Simulation summary

| Formula | Symmetry | Method | Result | lab value |
|---|---|---|---|---|
| Cd6SeSTe4 | C222 | PET-MAD-S 1.6+D3(BJ) (machine-learned potential) | shear modulus (Hill average) 13.10 GPa; Young's modulus (Hill average) 35.75 GPa; Poisson's ratio (Hill average) 0.365; longitudinal speed of sound in a polycrystal 3.300 km/s; transverse speed of sound in a polycrystal 1.523 km/s; elastic Debye temperature 161.3 K | - |
| Ta5NbC3 | Cm | PET-MAD-S 1.6 (machine-learned potential) | shear modulus (Hill average) 111.1 GPa; Young's modulus (Hill average) 289.6 GPa; Poisson's ratio (Hill average) 0.303; longitudinal speed of sound in a polycrystal 5.351 km/s; transverse speed of sound in a polycrystal 2.842 km/s; elastic Debye temperature 393.6 K | - |
| Cu | Fm-3m | EAM (force field) | shear modulus (Hill average) 47.94 GPa; Young's modulus (Hill average) 128.9 GPa; elastic constant C11 170.0 GPa; elastic constant C12 121.8 GPa; elastic constant C44 75.78 GPa; Poisson's ratio (Hill average) 0.344 | shear modulus = 45 GPa (approximate), Young's modulus = 129.8 GPa (isotropic), C11 = 168.4 GPa (single crystal, 300 K), C12 = 121.4 GPa (A1, single crystal, 298 K, adiabatic), C44 = 75.4 GPa (at room temperature, by averaging published measurements, on single crystals), Poisson's ratio = 0.343 (A1 (fcc)) |
| SnSi11 | C2 | GFN1-xTB (tight binding) | shear modulus (Hill average) 43.37 GPa; Young's modulus (Hill average) 111.1 GPa; Poisson's ratio (Hill average) 0.281; Vickers hardness (empirical estimate) 6.549 GPa; longitudinal speed of sound in a polycrystal 7.375 km/s | - |